Q: What does r2SCAN give for hexagonal B2V?
A: The resistivity times mean free path, ρλ (mean over directions) is 7.256 10⁻¹⁶ Ω m², the resistivity times mean free path, ρλ (in the basal plane) is 7.962 10⁻¹⁶ Ω m², the resistivity times mean free path, ρλ (along c) is 6.162 10⁻¹⁶ Ω m², the Poisson's ratio (Hill average) is 0.163, the longitudinal speed of sound in a polycrystal is 11.11 km/s and the transverse speed of sound in a polycrystal is 7.050 km/s.

Q: What does LDA give for hexagonal TaAs (tantalum arsenide) (P-62m)?
A: The density of states within about 0.2 eV of the Fermi level is 0.380 states/eV per atom.

Task: estimate the SevenNet-0 (machine-learned potential) result for trigonal CN2Ta2V (P3m1).
Answer: shear modulus (Hill average) 92.15 GPa, Young's modulus (Hill average) 248.5 GPa, elastic constant C11 422.7 GPa, elastic constant C12 179.5 GPa, elastic constant C13 173.0 GPa and elastic constant C33 585.2 GPa

Q: What does PBEsol give for tetragonal ordered Sn0.5Si0.5O2 (I-4)?
A: The density is 3.265 g/cm³, the mean distance to the nearest neighbour is 1.686 Å, the lattice constant a is 5.260 Å, the lattice constant c is 7.750 Å and the mean distance from the Sn site to its 4 nearest neighbours is 1.942 Å.

Task: estimate the PBEsol result for AlNbCP (P3m1).
Answer: density 4.269 g/cm³, mean distance to the nearest neighbour 2.108 Å, lattice constant a 3.693 Å, lattice constant c 5.365 Å and mean distance from the P site to its 4 nearest neighbours 2.361 Å

Q: What does LDA give for cubic Sc3PbS4 (scandium lead sulfide) (Pm-3m) (remark: doubtful: the cell and its end members may not have kept one structure)?
A: The energy of mixing from ScS and PbS in the Fm-3m structure is 225.0 meV/atom.

When unstrained CdTe (F-43m) is measured, the highest zone-centre phonon is 141 cm⁻¹ (Raman scattering).
Task: estimate the PET-MAD-S 1.6 (machine-learned potential) result for zinc-blende CdTe (F-43m) (biaxial ε∥ = +1%, (001) plane) (remark: without LO-TO splitting).
Answer: top optical phonon 134 cm-1

Q: What does r2SCAN give for 3R-CaGe2 (remark: doubtful)?
A: The Drude plasma energy (in the basal plane) is 1.610 eV.

In experiments on CaTl (Pm-3m), a = 3.855 Å (CsCl type).
Task: estimate the PBEsol result for B2 CaTl.
Answer: lattice constant a 3.823 Å, density 7.263 g/cm³ and mean distance to the nearest neighbour 3.311 Å

Q: What does rigid-ion Morse (force field) give for MgZnO2 (R3m) (+1.5% biaxial strain in the (0001) plane, other dimensions held)?
A: The lowest optical phonon at the zone centre (negative if imaginary) is 119.2 cm⁻¹.

Task: estimate the HSE06@PBE result for trigonal MgBe2N2 (magnesium beryllium nitride) (P-3m1) (at 3 GPa).
Answer: calculated band gap 5.48 eV

In experiments on unstrained Li3Sb (β, Fm-3m), the band gap is 1.25 eV.
Task: estimate the GW (G0W0 from PBE) result for β-Li3Sb (+1% [111] uniaxial strain).
Answer: calculated band gap 1.32 eV

As measured, unstrained CdS (wurtzite, P63mc) has an electron mass of 0.21 m_e (300 K).
Task: estimate the PBEsol result for hexagonal CdS (cadmium sulfide) (P63mc) (in the CdSe lattice).
Answer: mean electron mass 0.10 m_e

Task: estimate the r2SCAN result for ZrV2C3 (I4/mmm).
Answer: energy of formation -0.55 eV/atom

Q: What does PBEsol give for tetragonal AlIn2PSb2 (I-4m2) (in the In2GaPSb2 lattice)?
A: The calculated band gap is 0.23 eV.

Q: What does PBEsol give for trigonal Al2AsGaP2 (P3m1) (biaxial ε∥ = +2%, (0001) plane)?
A: The strain normal to the (0001) plane is -1.000 %.

Task: estimate the GLLB-SC result for vacancy-ordered double perovskite Cs2SnCl6 (Fm-3m) (-1% biaxial strain in the (001) plane).
Answer: mean electron mass 0.70 m_e

Q: What does PBE give for rhombohedral ordered In0.5Al0.5P (R-3m)?
A: The density of states within about 0.2 eV of the Fermi level is 0.505 states/eV per atom and the mean Fermi velocity is 5.624 10⁵ m/s.

Task: estimate the RPBE result for tetragonal LaPS4 (I-4).
Answer: mean electron mass 0.47 m_e

Q: What does PBEsol give for hexagonal CMoN2Nb2 (P-6m2)?
A: The phonon-limited resistivity at 300 K is 31.1 μΩ cm.

Task: estimate the PBEsol result for Nb2C (P-3m1) (at 3 GPa).
Answer: change in volume -1.243 %

Q: What does r2SCAN give for L11 PtCu (R-3m) (+4.5% uniaxial strain along [0001])?
A: The phonon-limited resistivity at 300 K is 3.7 μΩ cm.

Measurements on BN (F-43m) find a volume of 5.91 Å³/atom (diffraction).
Q: What does PBE+D3(BJ) give for cubic BN?
A: The volume is 5.9 Å³/atom.

Task: estimate the PBEsol result for hexagonal Lu (P63/mmc) (biaxial ε∥ = +2%, (0001) plane).
Answer: density of states within about 0.2 eV of the Fermi level 1.614 states/eV per atom, mean Fermi velocity 3.147 10⁵ m/s, Drude plasma energy (mean over directions) 4.348 eV, Drude plasma energy (in the basal plane) 3.691 eV, Drude plasma energy (along c) 5.429 eV and resistivity times mean free path, ρλ (mean over directions) 9.646 10⁻¹⁶ Ω m²